First-principles data

compound  space group  system  experiment  theory  remark  result
TiHfGeSi<sub>3</sub>(100)  C2  d<sub>slab</sub> = 6.4 Å  -  DFT-PBEsol  -  mean nearest-neighbor separation 2.577 angstrom; film thickness (nucleus to nucleus) 4.387 angstrom; shortest interatomic distance d<sub>min</sub> 2.505 angstrom
SnGeSi<sub>2</sub>O<sub>8</sub>  P1  -  -  rigid-ion Morse (force field)  -  isotropic shear modulus μ (Hill approximation) 13.01 GPa; Hill Young's modulus E<sub>H</sub> 32.85 GPa; maximum phonon frequency at Γ (simulation cell) 1043 1/cm; isotropic Poisson ratio (VRH) 0.262; longitudinal wave velocity of the polycrystalline aggregate 4.125 km s⁻¹; speed of sound (shear waves, polycrystal) 2.342 km s⁻¹
TiC (titanium carbide)  P6<sub>3</sub>/mmc  P atom occupying a C lattice site, sublattice concentration 1/16  -  DFT-PBE  -  lattice parameter a 3.654 angstrom; unit-cell parameter c 4.326 angstrom; mean dopant-site bond length (CN = 5) 2.295 angstrom; change in average atomic volume 3.161 %
Cu<sub>2</sub>AgCo  P3m1  Fe atom occupying a Co lattice site, doped with 11.1% iron  -  DFT (r2SCAN)  -  mean density of states in a window of roughly ±0.4 eV centred on E<sub>F</sub> 0.450 states/eV per atom; spin polarization near E<sub>F</sub> -36.49 %; total spin moment m<sub>s</sub> of the cell 18.01 μ_B; maximum local spin moment 3.156 μ_B
HgSrBaAs<sub>2</sub>  P3m1  -  -  DFT-PBEsol  doubtful  mean density of states in a window of roughly ±0.2 eV centred on E<sub>F</sub> 0.108 states/eV per atom
O3-lithium cobalt oxide  -  -  -  HSEsol  -  calculated largest E<sub>g</sub> near the Fermi energy 4.060 eV; calculated energy separation between the highest filled and lowest empty states 4.060 eV
TaNbC2  P1  Mo substituting for Nb (site 2 of 3), 1 in 6  -  DFT-PBEsol  -  lattice parameter a 3.137 angstrom; unit-cell edge length b 5.432 angstrom; unit-cell parameter c 8.298 angstrom; mean dopant-site bond length (CN = 6) 2.219 angstrom; change in average atomic volume -0.661 %
WC-type niobium nitride  -  -  volume = 10.44 Å³/atom (diffraction)  PET-MAD-S 1.6 (machine-learned potential)  -  V/N 11 Å^3/atom
CrSiTe<sub>3</sub> (chromium silicon telluride)  R-3  Al atom occupying a Si lattice site, sublattice concentration 1/6  -  DFT (LDA)  doubtful: the moment doesn't fit the electron count, so bands are partly filled on this k-mesh  total spin moment m<sub>s</sub> of the cell 18.12 μ_B; maximum local spin moment 3.478 μ_B
Zr<sub>2</sub>HfBa<sub>3</sub>O<sub>9</sub>  P2/m  neutral O vacancy (site 1 of 4), vs. pure elements, 30 atoms/cell  -  DFT-PBE  doubtful: it includes the strain energy of another functional's geometry  E<sub>form</sub> 6.7 eV
ZnMgF<sub>4</sub>(100)  Cmmm  d<sub>slab</sub> = 10.1 Å  -  DFT-PBE  -  ionization energy 8.8 eV
Pt<sub>2</sub>GeSi  -  (100)-oriented film, ~10 Å thick ({110} of the parent tetragonal lattice), outermost Ge replaced by Sn  -  r²SCAN+rVV10  -  mean density of states in a window of roughly ±0.2 eV centred on E<sub>F</sub> 0.228 states/eV per atom
BiSnSbTe<sub>4</sub>  R3m  2D sheet, 2L  -  DFT (LDA)  -  harmonic mean of the directional hole effective masses 0.401 mₑ
Zr<sub>2</sub>BiNaO<sub>6</sub>  C2/m  -  -  DFT-PBE  -  effective mass of electrons 1.55 mₑ
rock-salt PbSe  Fm-3m  (001) surface, 12.2 Å film  -  PET-OMat-S (machine-learned potential)  -  surface energy σ 0.1 J/m2
GeSiO<sub>4</sub>  C2  -  -  DFT-PBEsol  -  formation energy -2.3 eV per atom
Ge<sub>2</sub>BiSbTe<sub>5</sub>  R3m  As atom occupying a Te lattice site (site 4 of 5), doped with 20% arsenic  -  rev-vdW-DF2  -  calculated energy separation between the highest filled and lowest empty states 0.000 eV
α-cesium chloride(110)  -  d<sub>slab</sub> = 5.7 Å  CsCl (Pm-3m): ionisation energy = 7.71 eV (photoelectric threshold)  DFT (r2SCAN)  -  ionization energy 5.7 eV
KAs<sub>4</sub>O<sub>6</sub>Cl  P6/mmm  Bi atom occupying an As lattice site, sublattice concentration 1/12  -  DFT-PBE  -  lattice parameter a 5.404 angstrom; unit-cell parameter c 9.402 angstrom; mean dopant-site bond length (CN = 3) 2.176 angstrom; change in average atomic volume 4.513 %
Heusler InCo<sub>2</sub>Fe(110)  Fm-3m  d<sub>slab</sub> = 4.2 Å  -  DFT-PBE  -  WF 4.3 eV
Ti2CN  R-3m  neutral Ti vacancy, under +1.5% of biaxial strain in the (0001) plane ({111} on the underlying cubic axes), 28-atom cell  -  DFT (LDA)  -  avg. 1NN radial relaxation around the defect (+ outward, − inward) 0.083 angstrom; displacement d<sub>max</sub> of the most displaced host atom 0.103 angstrom
SnSi<sub>2</sub>Ge<sub>3</sub>N<sub>8</sub>  Pm  -  -  DFT-PBEsol  -  mean Sn–neighbor distance (4 nearest neighbors) 1.971 angstrom; mean Si–neighbor distance (4 nearest neighbors) 1.772 angstrom
W<sub>2</sub>GeSi<sub>3</sub>(010)  Amm2  d<sub>slab</sub> = 9.2 Å  -  DFT-PBE  doubtful  mean density of states in a window of roughly ±0.2 eV centred on E<sub>F</sub> 0.505 states/eV per atom
SnGeSe<sub>4</sub>  P2/m  -  -  DFT (r2SCAN)  -  mean density of states in a window of roughly ±0.4 eV centred on E<sub>F</sub> 0.167 states/eV per atom